Computed values

| Crystal | Symmetry | Case | experimental value | Theory | V/N [Å3/atom] |
|---|---|---|---|---|---|
| monoclinic PdPtNi2 | C2/m | -3% biaxial strain parallel to (001) | - | SevenNet-0 (machine-learned potential) | 13.2 |
| zinc-blende AlP | F-43m | +1.5% biaxial strain in the (001) plane | - | DFT-PBE | 21.2 |
| orthorhombic CuGdLaO4 | Cmmm | - | - | SevenNet-l3i5 (machine-learned potential) | 13.8 |
| trigonal GaB2As2Sb | P3m1 | - | - | DFT-PBE | 18.7 |
| orthorhombic Al3BN4 | Cmc2_1 | - | - | PBE+D3(BJ) | 9.2 |
| monoclinic Al8P5As3 | Pm | - | - | GFN1-xTB (tight binding) | 21.4 |
| In2Ga3Sb5 | Imm2 | -3.6% uniaxial strain along [100] | - | DFT-PBEsol | 30.3 |
| orthorhombic AlCuTi2 | Cmmm | at a pressure of 6 GPa | - | optB88-vdW | 14.6 |
| monoclinic PbSnSSe | Pm | [010] axis strained uniaxially by -1.5% | - | DFT (LDA) | 25.1 |
| hexagonal Be (beryllium) | P6_3/mmc | - | volume 8.11 Å³/atom (diffraction) | DFT-r2SCAN | 7.9 |
| cubic V3Si (trivanadium silicide) | Fm-3m | - | V3Si (Pm-3n): volume 13.24 Å³/atom (diffraction) | DFT-PBEsol | 12.6 |
| dhcp gold | - | [0001] axis strained uniaxially by -1.5% | unstrained Au (Fm-3m): volume 16.96 Å³/atom (diffraction) | RPBE | 18.7 |
| orthorhombic neodymium manganite | - | - | volume 11.67 Å³/atom (323 K, diffraction) | PBE+U | 12.4 |
| monoclinic WTa2C3 | C2/m | [010] axis strained uniaxially by +1.2% | - | PET-OMAD-S (machine-learned potential) | 10.8 |
| monoclinic SnIn | C2/m | - | - | revTPSS | 25.8 |
| tetragonal TaO2F (tantalum dioxyfluoride) | P4_2/mmc | at a pressure of 4.5 GPa | - | WC | 14.7 |
| rhombohedral Ti2C (dititanium carbide) | R-3m | - | - | DFT-PBEsol | 12.8 |
| Co2NiCu2Al5 | P4mm | -1.5% biaxial strain in the (001) plane | - | SevenNet-l3i5 (machine-learned potential) | 12.5 |
| PtZn3Se3Te | P4/mmm | - | - | DFT-r2SCAN | 19.6 |
| Ti7V | P-6m2 | - | - | DFT-PBE | 16.9 |
| Ga2Al2NP3 | Fmm2 | - | - | DFT-PBE | 17.9 |
| trigonal KAgI2 (potassium diiodoargentate) | P-3m1 | - | - | SCAN | 35.1 |
| hexagonal PbMnNb | P-62m | - | - | DFT-PBEsol | 18.3 |
| trigonal Pb4C3Ge | P3m1 | - | - | rev-vdW-DF2 | 22.0 |
| ferroselite (iron diselenide) | - | -1% biaxial strain parallel to (010) | unstrained FeSe2 (Pnnm): volume 16.51 Å³/atom (148 K, diffraction) | DFT-PBE | 16.4 |
| trigonal Ni3IrSi2 | P-3m1 | - | - | SevenNet-0 (machine-learned potential) | 11.7 |
| rhombohedral In3ScO6 | R3 | [11-20] axis strained uniaxially by -2% | - | DFT (LDA) | 12.1 |
| Ru3Ir2Co | P-3m1 | +0.75% uniaxial strain along [0001] | - | DFT-PBEsol | 13.2 |
| hexagonal ZrN (zirconium nitride) | P6_3/mmc | - | ZrN (Fm-3m): volume 11.99 Å³/atom (diffraction) | SevenNet-l3i5 (machine-learned potential) | 12.8 |
| cubic SnS2 (tin disulfide) | Fd-3m | - | - | PBE+D3(BJ) | 23.2 |
| InAlSb2 | P-4m2 | -1.5% biaxial strain in the (001) plane | - | DFT-PBE | 32.6 |
| monoclinic CuMgO2 | Pm | - | - | MACE-MPA-0 (machine-learned potential) | 12.5 |